| crystal | symmetry | case | measured | theory | remark | result |
|---|---|---|---|---|---|---|
| Zn6S5Te | P3m1 | - | - | SevenNet-l3i5 (machine-learned potential) | - | shear modulus (Hill average) 21.67 GPa; Young's modulus (Hill average) 58.33 GPa; elastic constant C11 93.70 GPa; elastic constant C12 49.87 GPa; elastic constant C13 41.39 GPa; elastic constant C33 115.3 GPa |
| CoAl3 | Pm-3m | +1.5% uniaxial strain along [111] | - | PBE | - | volume 13.7 Å³/atom |
| monoclinic Fe4IrPb7 | Cm, #8 | - | - | PBE | - | formation energy 0.28 eV/atom |
| tetragonal CsYCdN2 | P-4m2, #115 | - | - | LDA | - | volume 23.3 Å³/atom |
| Cr2SeTe | P-6m2 | - | - | MACE-MPA-0 (machine-learned potential) | - | volume 21.3 Å³/atom |
| Sb2Se3 | - | 2D form | - | PBE+D3(BJ) | - | lowest optical phonon at the zone centre (negative if imaginary) 51.65 cm⁻¹ |
| trigonal GeSi3C3Sn | P3m1, #156 | (10-10) plane strained biaxially by -0.75% | - | GFN1-xTB (tight binding) | - | volume 13.9 Å³/atom |
| beta-Ge3N4 | P63/m, #176 | (0001) plane strained biaxially by +3% | Ge3N4 (phase not stated): static permittivity = 6.5 (film) | PBEsol | - | static dielectric constant 10.4 |
| tetragonal Ni6MgAlC2 | P4/mmm, #123 | - | - | MACE-MPA-0 (machine-learned potential) | - | lowest optical phonon at the zone centre (negative if imaginary) 37.78 cm⁻¹ |
| B3NPAs | Cm | at 5 GPa | - | GFN1-xTB (tight binding) | - | volume 10.1 Å³/atom |
| HfNbO4 | R-3m | - | - | SevenNet-l3i5 (machine-learned potential) | without LO-TO splitting | highest zone-center phonon frequency 549 cm-1 |
| tetragonal rutile SnO2 | - | strained +1.2% in shear between [100] and [001] | unstrained SnO2 (P42/mnm): band gap = 3.5 eV (approximate) | HSE06@PBE | - | calculated band gap 2.72 eV |
| InSbSeTe2 | R3m | +0.75% uniaxial strain along [1-100] | - | PBE+D3(BJ) | - | energy relative to the unstrained cell 0.278 meV/atom; uniaxial stress, positive in tension 0.410 GPa |
| orthorhombic AlB2N3 | Cmc21, #36 | - | - | PBEsol | - | transverse speed of sound in a polycrystal 7.810 km/s; elastic Debye temperature 1331 K |
| OsSnO | Pmn21 | +2.4% biaxial strain in the (001) plane | - | PBEsol | - | calculated smallest direct gap 0.514 eV |
| orthorhombic Mn2Fe3Co3 | Pmm2, #25 | +3.6% axial strain in the [100] direction | - | PBEsol | doubtful | longest distance from Fe to its first shell of neighbours 2.520 Å; mean transverse strain -0.731 % |
| monoclinic Ag2CoSnO4 | C2/m, #12 | ferromagnetic (001) planes stacked antiferromagnetically | - | LDA | - | calculated band gap 0.00 eV |
| hexagonal Ag2InSn | P-6m2, #187 | - | - | PBEsol | doubtful | mean Fermi velocity 9.364 10⁵ m/s |
| trigonal Ru4Pt | P-3m1, #164 | - | - | PET-OMat-S (machine-learned potential) | - | elastic constant C44 63.20 GPa; Poisson's ratio (Hill average) 0.325; longitudinal speed of sound in a polycrystal 5.521 km/s; transverse speed of sound in a polycrystal 2.811 km/s; elastic Debye temperature 387.8 K |
| matlockite-type PbFBr | - | - | - | PBE | without LO-TO splitting | highest zone-center phonon frequency 268 cm-1 |
| L12 Pt3Pb | - | - | volume = 16.71 Å³/atom (diffraction) | r²SCAN | - | volume 17.1 Å³/atom |
| tetragonal CuMn2InTe4 | I-42m, #121 | - | - | PBE | - | net magnetic moment 0.00 μB/atom |
| rhombohedral MgRuP2 | R3m, #160 | 1 GPa | - | PBE | - | density of states within about 0.2 eV of the Fermi level 0.862 states/eV per atom; mean Fermi velocity 3.395 10⁵ m/s |
| Al5BN3As3 | Cm | at 3 GPa | - | PBEsol | - | volume 14.2 Å³/atom |